Te3SeO8 (P-1): calculated and measured properties

Volume
- calculated, r2SCAN+rVV10: 14.57 Å³/atom
- calculated, r2SCAN+D4: 14.71 Å³/atom
- calculated, HSE06+D3: 14.38 Å³/atom
- lab: 14.64 Å³/atom (diffraction)